DFT results

SrCaSn<sub>2</sub>O<sub>6</sub> (Fm-3m, no. 225) | PBE (remark: doubtful) | mean electronic relative permittivity: 4.315 | long-wavelength refractive index (mean over directions): 2.077
Cs2SnBr3I3 (Fmm2) | PBE (remark: doubtful) | mean electronic relative permittivity: 3.758 | long-wavelength refractive index (mean over directions): 1.938
Al<sub>2</sub>SSe (P-6m2, no. 187) | r2SCAN+D4 | mean electronic relative permittivity: 5.569
Rb<sub>2</sub>BrI (P4/mmm, no. 123) | PBEsol | mean electronic relative permittivity: 3.199 | long-wavelength refractive index (mean over directions): 1.789 | birefringence (extraordinary less ordinary index): -0.011
Na<sub>3</sub>LiH<sub>4</sub> (Pm-3m, no. 221) | LDA | mean electronic relative permittivity: 3.498
NaLi<sub>2</sub>N<sub>3</sub>C<sub>3</sub>O<sub>3</sub> (Cm, no. 8) | PBE | mean electronic relative permittivity: 2.336 | long-wavelength refractive index (mean over directions): 1.528
HfTiO4 (I-4m2) | PBEsol | mean electronic relative permittivity: 5.413 | long-wavelength refractive index (mean over directions): 2.327 | birefringence (extraordinary less ordinary index): -0.144; vs measured: HfTiO4 (orthorhombic, Pbcn): refractive index = 2.08 (film, at 550 nm, as deposited, XPS Hf:Ti 0.48:0.52)
Y<sub>2</sub>Sc<sub>3</sub>Al<sub>3</sub>N<sub>8</sub> (Pmm2, no. 25) | PBE (remark: doubtful) | mean electronic relative permittivity: 9.043 | long-wavelength refractive index (mean over directions): 3.007
CsRbPdCl<sub>6</sub> (F-43m, no. 216) | PBEsol | mean electronic relative permittivity: 3.621 | long-wavelength refractive index (mean over directions): 1.903 | birefringence (extraordinary less ordinary index): 0.000
NaNbSeS (P-6m2, no. 187) | LDA (remark: doubtful) | mean electronic relative permittivity: 11.67 | long-wavelength refractive index (mean over directions): 3.417
Li<sub>2</sub>TaNbO<sub>6</sub> (R3, no. 146) | r²SCAN | mean electronic relative permittivity: 4.800 | long-wavelength refractive index (mean over directions): 2.191 | birefringence (extraordinary less ordinary index): -0.019
zinc-blende BeS (F-43m) | PBE | mean electronic relative permittivity: 5.262 | long-wavelength refractive index (mean over directions): 2.294 | birefringence (extraordinary less ordinary index): 0.000
MgZn<sub>5</sub>O<sub>6</sub> (P31m, no. 157) | PBEsol (remark: doubtful) | mean electronic relative permittivity: 4.641
Li<sub>2</sub>HgI<sub>4</sub> (P-42m, no. 111) | PBE | mean electronic relative permittivity: 4.142 | long-wavelength refractive index (mean over directions): 2.035
NaInO<sub>2</sub> (sodium indate) (R-3m, no. 166) | PBEsol | mean electronic relative permittivity: 3.916 | long-wavelength refractive index (mean over directions): 1.979
Li<sub>9</sub>PN<sub>2</sub> (R-3m, no. 166) | PBEsol | mean electronic relative permittivity: 5.980 | long-wavelength refractive index (mean over directions): 2.445
Cu3TaSe3S (R3m) | PBE | mean electronic relative permittivity: 6.646 | long-wavelength refractive index (mean over directions): 2.578
Y<sub>2</sub>TaNbO<sub>8</sub> (C2, no. 5) | PBE | mean electronic relative permittivity: 4.699 | long-wavelength refractive index (mean over directions): 2.168
Ge<sub>3</sub>Si<sub>3</sub>N<sub>8</sub> (Pm, no. 6) | r²SCAN | mean electronic relative permittivity: 4.378 | long-wavelength refractive index (mean over directions): 2.092
Ag<sub>4</sub>Br<sub>3</sub>Cl (Pm-3m, no. 221) | PBE | mean electronic relative permittivity: 5.632 | long-wavelength refractive index (mean over directions): 2.373 | birefringence (extraordinary less ordinary index): 0.000
BiSbBr6 (C2) | PBE+D3(BJ) | mean electronic relative permittivity: 5.038
MgGeO<sub>2</sub> (Pm, no. 6) | PBEsol | mean electronic relative permittivity: 4.744 | long-wavelength refractive index (mean over directions): 2.178
MgSiO<sub>3</sub> (magnesium metasilicate) (R3c, no. 161) | PBEsol | mean electronic relative permittivity: 3.352 | long-wavelength refractive index (mean over directions): 1.831 | birefringence (extraordinary less ordinary index): 0.008; vs measured: MgSiO3 (Pbca): electronic permittivity = 2.76 (along a, 60 K, polarised infrared reflectance); MgSiO3 (enstatite): refractive index = 1.66 (at 589 nm, single listed value); MgSiO3 (enstatite, Pbca): size of the birefringence = 0.009 (single crystal, at 589 nm, natural mineral, gamma minus alpha)
ZnSiN<sub>2</sub> (zinc silicon nitride) (R3m, no. 160) | PBE (remark: doubtful) | mean electronic relative permittivity: 6.271